GaAlNi2Pd2Pt2 (Pmmm), m/n superlattice, m = 2, n = 2
functional: OFR2
remark: doubtful: it includes the strain energy of another functional's geometry
formation energy per atom: -0.51 eV atom⁻¹

AuCuMg4Sr2 (C2/m), m/n superlattice, m = 2, n = 2
functional: BEEF-vdW
remark: doubtful: it includes the strain energy of another functional's geometry
formation energy per atom: -0.29 eV atom⁻¹

Ni2ZrHfSi4 (P4mm)
functional: HSE12
volume per atom: 14.9 Å3/atom

LiLa2AuO2Te2 (P-4m2)
functional: DFT (PBEsol)
lattice parameter a: 4.195 Å
lattice parameter c: 9.491 Å
density ρ: 7.645 g/cm^3
mean distance to the closest neighbouring atom: 2.583 Å
Te–neighbour distance averaged over the 4 closest atoms: 2.773 Å

TiTaV2Ge2 (P4mm)
functional: AM05
remark: doubtful: it includes the strain energy of another functional's geometry
formation energy per atom: -0.54 eV atom⁻¹

AuB2 (P6/mmm)
functional: WC
volume per atom: 10.8 Å3/atom
experiment: volume = 10.02 Å³/atom (diffraction)

RhFeTi2 (Fm-3m)
functional: DFT-LDA
net magnetic moment μ: 0.00 Bohr magnetons per atom

MoP (P63/mmc)
functional: r²SCAN-L
mean density of states in a window of roughly ±0.4 eV centred on E_F: 0.440 states/eV per atom

AgInSeS (R3m), 1 + 1 superlattice
functional: AM05
volume per atom: 20.5 Å3/atom

LuCa2GeN (P4/mmm)
functional: HSE06 hybrid DFT
mean density of states in a window of roughly ±0.4 eV centred on E_F: 0.037 states/eV per atom

W4B3C3 (C2/m), 2 + 2 superlattice
functional: r2SCAN meta-GGA
density ρ: 13.40 g/cm^3
mean distance to the closest neighbouring atom: 1.867 Å
lattice parameter a: 20.02 Å
b lattice parameter: 2.957 Å
lattice parameter c: 6.746 Å
lattice angle β of the conventional cell: 93.77 degrees

ScCd2N (R-3m)
functional: DFT (PBEsol)
formation energy per atom: 0.35 eV atom⁻¹